DFT results

Mg14NiMnO16 in Pmmm, orthorhombic / r2SCAN+U / E_form: -2.9 eV atom⁻¹
LaAu2GaAl in P4/nmm, tetragonal / r2SCAN / E_form: -0.8 eV atom⁻¹
SrCuUS4 in P21/m, monoclinic / r2SCAN / E_form: -1.6 eV atom⁻¹
K5AgO2Se in P4/mmm, tetragonal / r2SCAN+rVV10 / E_form: -1.2 eV atom⁻¹
cubic YSn3 / r2SCAN / E_form: -0.4 eV atom⁻¹; vs experiment: formation enthalpy = -209.2 kJ/mol (calorimetry)
ScAl3 in R-3m / r2SCAN / E_form: -0.5 eV atom⁻¹; vs experiment: ScAl3 (L12 ordered cubic, Pm-3m): formation enthalpy = -174 kJ/mol (300 K)
Rb3Bi3US8 in R-3m, rhombohedral / r2SCAN+rVV10 / E_form: -1.1 eV atom⁻¹
Ag5SbS4Cl2 in Amm2, orthorhombic / r2SCAN / E_form: -0.3 eV atom⁻¹
CaNiZn4 in Pmma, orthorhombic / r2SCAN / E_form: -0.2 eV atom⁻¹
RbRaBi in P63/mmc / r2SCAN+rVV10 / E_form: -0.9 eV atom⁻¹
LaScPt2Ga2 in P-3m1, trigonal / r2SCAN / E_form: -1.2 eV atom⁻¹
Na2Ag2US4 in C2/m, monoclinic / r2SCAN / E_form: -1.1 eV atom⁻¹
Hf2NbIn in P4/mmm, tetragonal / r2SCAN / E_form: -0.2 eV atom⁻¹
Ba2IrAu in P21/m, monoclinic / r2SCAN / E_form: -0.5 eV atom⁻¹
TiV2Rh in F-43m, cubic / r2SCAN / E_form: -0.4 eV atom⁻¹
TaRuBe in P-62m, hexagonal / r2SCAN / E_form: -0.5 eV atom⁻¹
BaNbS3 in P63/mmc, hexagonal / r2SCAN / E_form: -1.7 eV atom⁻¹
MnPd15Sn4 in P4/mmm, tetragonal / r2SCAN / E_form: -0.5 eV atom⁻¹
AmCl3·6H2O in P2/c, monoclinic / r2SCAN+rVV10 / E_form: -1.3 eV atom⁻¹
BaGa2Al2 in I4/mmm / r2SCAN / E_form: -0.4 eV atom⁻¹
Mg6PtBi2 in P-62m, hexagonal / r2SCAN / E_form: -0.4 eV atom⁻¹
Cr3PtN in P-4m2, tetragonal / r2SCAN / E_form: -0.5 eV atom⁻¹
CrZrSe4 in P2/m / r2SCAN+rVV10 / E_form: -1.1 eV atom⁻¹
Zr3Co8Ni in R3m, rhombohedral / r2SCAN / E_form: -0.2 eV atom⁻¹
BaCaAg2P2 in P-3m1, trigonal / r2SCAN / E_form: -0.9 eV atom⁻¹
Ca2Co(CN)2 in Ibam / r2SCAN / E_form: -0.7 eV atom⁻¹
Ce3Th3O11 in Pm, monoclinic / r2SCAN+U / E_form: -4.0 eV atom⁻¹
Nb3VMn4 in P4/mmm / r2SCAN / E_form: 0.0 eV atom⁻¹
Y3AuZn3 in Imm2, orthorhombic / r2SCAN / E_form: -0.5 eV atom⁻¹
YAu2Ga in R-3m, rhombohedral / r2SCAN / E_form: -0.7 eV atom⁻¹
TlNp2Br8 in P-1, triclinic / r2SCAN+U / E_form: -1.6 eV atom⁻¹
NiAu8Zn2 in C2/m, monoclinic / r2SCAN / E_form: -0.1 eV atom⁻¹